{"formula": "Mo3Pb", "sg": "Pm-3n", "xc": "N12", "N(E) within ~0.2 eV of EF [states/eV per atom]": 0.659}
{"formula": "TiS", "sg": "P63/mmc", "case": "-2.4% biaxial strain in the (10-10) plane", "xc": "MACE-MPA-0 (machine-learned potential)", "elastic strain energy [meV per atom]": 18.54, "average in-plane stress (σxx + σyy)/2 (tensile > 0) [GPa]": -8.326}
{"formula": "ordered BaSe₀.₂₅Te₀.₇₅", "sg": "Cmmm", "xc": "N12", "calculated band gap [eV]": 1.65}
{"formula": "FeCu₄S₄", "sg": "I4̄2m", "case": "at 1.5 GPa", "xc": "r²SCAN", "magnetic moment [μB/atom]": 0.44}
{"formula": "Y₃Si₂N₃O₄", "sg": "I4̄m2", "xc": "MACE-MPA-0 (machine-learned potential)", "VRH shear modulus G [GPa]": 128.8, "E_Hill [GPa]": 320.1, "elastic stiffness constant C11 [GPa]": 367.1, "elastic stiffness constant C12 [GPa]": 163.5, "elastic stiffness constant C13 [GPa]": 140.7, "elastic stiffness constant C33 [GPa]": 269.4}
{"formula": "W₃In", "sg": "Pm3̄n", "xc": "MACE-MPA-0 (machine-learned potential)", "polycrystalline longitudinal sound velocity [km/s]": 4.751, "transverse sound velocity vt of the polycrystalline aggregate [km/s]": 2.264, "Debye temperature from elastic constants [K]": 296.1}
{"formula": "EuSi2", "sg": "I4/mmm", "xc": "PET-OMat-S (machine-learned potential)", "mean atomic volume [Å3/atom]": 24.6, "experiment": "EuSi2 (P6/mmm): volume = 21.24 Å³/atom (diffraction)"}
{"formula": "Ag3Au3TaNbS8", "sg": "C222", "xc": "r²SCAN+D3(BJ)", "effective mass of electrons [m0]": 0.38}
{"formula": "8H-ZnS", "sg": "P63mc", "case": "at 12 GPa", "xc": "r²SCAN", "lowest Γ-point phonon frequency excluding acoustic modes (imaginary reported as negative) [cm-1]": 30.88, "isotropic average of the lattice thermal conductivity tensor at 300 K [W/(m·K)]": 24.34, "lattice thermal conductivity parallel to c (300 K) [W/(m·K)]": 20.58, "directionally averaged lattice thermal conductivity at 300 K without isotope scattering [W/(m·K)]": 27.90, "experiment": "ZnS (F-43m) at ambient pressure: thermal conductivity = 27 W/(m K) (m-ZnS grade), thermal conductivity = 27 W/(m K) (300 K)"}
{"formula": "Y3Au2Ga", "sg": "P4/mmm", "xc": "PBEsol", "remark": "without LO-TO splitting", "top zone-centre optical mode [cm-1]": 168}
{"formula": "Ta4Mo3Pt", "sg": "Pmmm", "xc": "HSE06", "N(E) within ~0.4 eV of EF [states/eV per atom]": 0.442, "maximum phonon frequency at Γ (simulation cell) [cm-1]": 261.2}
{"formula": "Ag2SnGeBr6", "sg": "R3", "xc": "PBEsol", "length of lattice vector a [Å]": 7.153, "cell parameter along the c axis [Å]": 19.50, "crystal density [g/cc]": 5.110, "average nearest-neighbor distance [Å]": 2.736}
{"formula": "PrInSe₂", "sg": "Amm2", "xc": "PBEsol", "crystal density [g/cc]": 7.012, "average nearest-neighbor distance [Å]": 2.819, "length of lattice vector a [Å]": 4.370, "cell length b [Å]": 4.028, "cell parameter along the c axis [Å]": 11.13, "average In-site bond length (3 nearest neighbors) [Å]": 2.861}
{"formula": "Ge₇C", "sg": "Amm2", "xc": "SG4", "N(E) within ~0.2 eV of EF [states/eV per atom]": 0.143}
{"formula": "Mg₂NaAlTe₄", "sg": "I4̄2m", "xc": "PET-OMAD-S (machine-learned potential)", "incompressibility [GPa]": 31}
{"formula": "TiSn₃S₆Se₂", "sg": "C2/m", "xc": "r²SCAN", "average Ti-site bond length (6 nearest neighbors) [Å]": 2.513}
{"formula": "Mn₂Co₃Al", "sg": "Cmmm", "case": "+1.5% biaxial strain in the (100) plane", "xc": "r²SCAN", "lowest Γ-point phonon frequency excluding acoustic modes (imaginary reported as negative) [cm-1]": 152.8}
{"formula": "gallium niobate (GaNbO₄)", "sg": "I4̄", "xc": "MACE-MPA-0+D3(BJ) (machine-learned potential)", "VRH shear modulus G [GPa]": 5.40, "E_Hill [GPa]": 13.95, "elastic stiffness constant C11 [GPa]": 31.15, "elastic stiffness constant C12 [GPa]": -7.66, "elastic stiffness constant C13 [GPa]": 6.60, "elastic stiffness constant C33 [GPa]": 29.66}
{"formula": "BiTeF", "sg": "R3̄m", "xc": "PET-MAD-S 1.6 (machine-learned potential)", "ΔHf [eV/atom]": -1.21}
{"formula": "ordered Ba₂AsCl₀.₅Br₀.₅", "sg": "P2/m", "case": "on the lattice of Sr4As2ClBr", "xc": "r²SCAN", "average nearest-neighbor distance [Å]": 3.146, "average Ba-site bond length (6 nearest neighbors) [Å]": 3.187}
{"formula": "CdIn4Sb4S", "sg": "R3m", "xc": "PBEsol", "mean atomic volume [Å3/atom]": 32.8}
{"formula": "CoPt₂Ni", "sg": "P2/m", "case": "+2.4% biaxial strain in the (001) plane, other dimensions held", "xc": "PBEsol", "remark": "without LO-TO splitting", "top zone-centre optical mode [cm-1]": 227}
{"formula": "Al3GaGeO8", "sg": "Cm", "xc": "LDA", "remark": "doubtful: it includes the strain energy of another functional's geometry", "mixing enthalpy with respect to C2/m Ga₄GeO₈ and C2/m Al₄GeO₈ [meV per atom]": 5.537}
{"formula": "ordered Cd₀.₂₅Zn₀.₇₅S₀.₂₅Se₀.₇₅", "sg": "P3m1", "xc": "r²SCAN", "lowest Γ-point phonon frequency excluding acoustic modes (imaginary reported as negative) [cm-1]": 33.78, "ε∞ (isotropic average)": 6.162, "directionally averaged long-wavelength refractive index": 2.482}